Computed values

AgGaO2 (space group P3m1), (11-20) surface, 9.6 Å film | revPBE (remark: doubtful: the cells may differ in a second way, such as a distortion that only some of them made, so their differences needn't come from the stated change) | electron affinity: 5.59 eV
CdI2, freestanding sheet, +1% in-plane biaxial strain | GGA-PBEsol | cell length a: 4.260 Å | geometric thickness (center to center of the outermost atoms): 3.370 Å
Ga2CaC2 (space group #10), (110) face, 7.7 Å thick film | GGA-PBE | electron work function: 3.67 eV
MoNbSe4 (space group #187) | GFN1-xTB (tight binding) (remark: doubtful: it relaxed to a cell whose proportions differ from the given one's by over 8%) | electronic density of states near the Fermi level (within about 0.4 eV): 0.554 states/eV per atom
cubic Hf3N4 (space group I-43d), neutral Li interstitial, 28-atom cell, N-rich | SevenNet-0+D3(BJ) (machine-learned potential) | defect formation energy: 2.62 eV
WMoS2Se2 (space group Cm), sheet, 3 layers | r²SCAN | calculated smallest valence-to-conduction band gap at the same k-point: 1.522 eV; vs experiment: WMoS2Se2 (alloy, P63/mmc): optical gap = 1.74 eV (nanostructure, UV-Vis absorbance)
2H-WSSe (space group #186) | LDA | harmonic mean of the directional hole effective masses: 0.735 mₑ
FeO (space group #131), (101) face, 7.4 Å thick film | r²SCAN (remark: not the ground state; doubtful: it includes the strain energy of another functional's geometry) | E_surf: 0.31 J/m²
WGeSi (space group #107), neutral hydrogen interstitial (H_i), 27-atom supercell, elemental reference states | LDA (remark: doubtful: it includes the strain energy of another functional's geometry) | defect formation energy: 0.93 eV
PbRb2O3 (space group #36), aluminum at the lead position (AlPb), 1-in-6 replacement | GGA-PBE (remark: doubtful) | substitution energy E_sub: -3.30 eV
Mg4SnGe (space group P4/mmm), Sb substituting for Ge, 1 in 4 | PET-OMat-S (machine-learned potential) | substitution energy E_sub: -0.04 eV
BiMg2 (space group #38) | GGA-PBEsol | cell volume per atom: 25.2 Å³/atom
B2 RuAl (space group Pm-3m), (110) surface, 8.4 Å film | GGA-PBEsol | mean nearest-neighbour distance: 2.564 Å | film thickness measured between the outermost atomic centers: 6.276 Å | separation of the closest pair of atoms: 2.560 Å
ZrGeO4 (space group I-4m2), (100) surface, 5.7 Å film | GGA-PBE (remark: doubtful: it includes the strain energy of another functional's geometry) | E_surf: 0.66 J/m²
rhombohedral Bi2Se3 (space group #166), freestanding sheet, N = 3 layers | GLLB-SC | calculated band gap: 0.88 eV; vs experiment: Bi2Se3 (tetradymite-type, 6 quintuple layers, R-3m): optical gap = 0.5 eV (few layers, film, 6 layers, optical absorption)
SnSb2Te4 (space group R-3m), sheet, 1 layer | LDA | calculated smallest valence-to-conduction band gap at the same k-point: 0.818 eV
YLaO3 (space group #156), nitrogen at the oxygen position (NO) (site 7 of 9), x_N = 3.7% | GGA-PBEsol | cell length a: 3.787 Å | lattice parameter c: 17.70 Å | doped-site bond distance d_avg, averaged over the 4 nearest neighbours: 2.306 Å | ΔV/V (per-atom volumes): 0.153 %
ordered W0.5Mo0.5PCl (space group #156), neutral vacant phosphorus site (VP) (next to 3 W), 24-atom supercell, elemental reference states | GGA-PBE (remark: doubtful: it includes the strain energy of another functional's geometry) | defect formation energy: 2.40 eV
MgZnW2O8 (space group P2), Nb substituting for W (site 2 of 2), 1 in 4 | LAK | total magnetic moment per cell: 1 Bohr magnetons | maximum spin magnetic moment on a single atom: 0.138 Bohr magnetons
ordered Ga1.5Al0.5O3 (space group #8) | HSE06@PBE | calculated largest gap near E_F: 4.200 eV | calculated HOMO-LUMO energy gap ΔE_HL: 4.200 eV; vs experiment: Ga1.5Al0.5O3 (alloy, monoclinic beta, C2/m): band gap = 5.15 eV (film, XPS energy loss onset)
monoclinic MnLi2O3, neutral vacant lithium site (VLi) (site 3 of 3), simulation box of 36 atoms | HSE | calculated largest gap near E_F: 3.356 eV | calculated HOMO-LUMO energy gap ΔE_HL: 0.183 eV | total magnetic moment per cell: 1 Bohr magnetons | maximum spin magnetic moment on a single atom: 2.867 Bohr magnetons; vs experiment: undoped MnLi2O3 (C2/m): band gap = 2.17 eV (powder, diffuse reflectance)
MnP-type PtGe (space group #62), (100) face, 8.6 Å thick film | r²SCAN (remark: doubtful) | electronic density of states near the Fermi level (within about 0.2 eV): 0.379 states/eV per atom
ordered GaSe0.75S0.25 (space group #156), cadmium at the gallium position (CdGa) (site 4 of 4), 1-in-16 replacement | PBE+D3(BJ) (remark: doubtful) | total magnetic moment per cell: 0.190 Bohr magnetons | maximum spin magnetic moment on a single atom: 0.015 Bohr magnetons
ordered H2Mg0.5Cd0.5O2 (space group #12) | r²SCAN+D4 | calculated band gap: 3.09 eV
MgZnAl8Hf2N12 (space group Cm) | PET-OMAD-S (machine-learned potential) | cell volume per atom: 11.4 Å³/atom
ordered NaBr0.5Cl0.5 (space group #123), (110) face, 8.7 Å thick film | PBE+D3 (remark: doubtful: it includes the strain energy of another functional's geometry) | E_surf: 0.29 J/m²
ZnCoO3 (space group #148) | SCAN | calculated largest gap near E_F: 1.214 eV | calculated HOMO-LUMO energy gap ΔE_HL: 0.000 eV
Ni2PAs (space group C2/m), (010) surface, 7.0 Å film | r²SCAN | electron work function: 4.95 eV
Cr, (001) surface slab, ~10 Å thick, outermost Cr replaced by Mn | r²SCAN (remark: doubtful) | electronic density of states near the Fermi level (within about 0.2 eV): 0.288 states/eV per atom | spin polarisation in the vicinity of the Fermi level: 34.22 % | maximum spin magnetic moment on a single atom: 3.751 Bohr magnetons
Si2CGe (space group #186), (11-20) face, 6.9 Å thick film | GGA-PBEsol | E_surf: 0.45 J/m²
CuPt-ordered GaAlAs2 (space group R3m), (11-20) surface, 6.1 Å film | HSE06@PBE | electron affinity: 4.63 eV
ordered Cd0.5Zn0.5S0.5Se0.5 (space group #160), (11-20) face, 4.1 Å thick film | PBE+D3(BJ) | electron affinity: 3.70 eV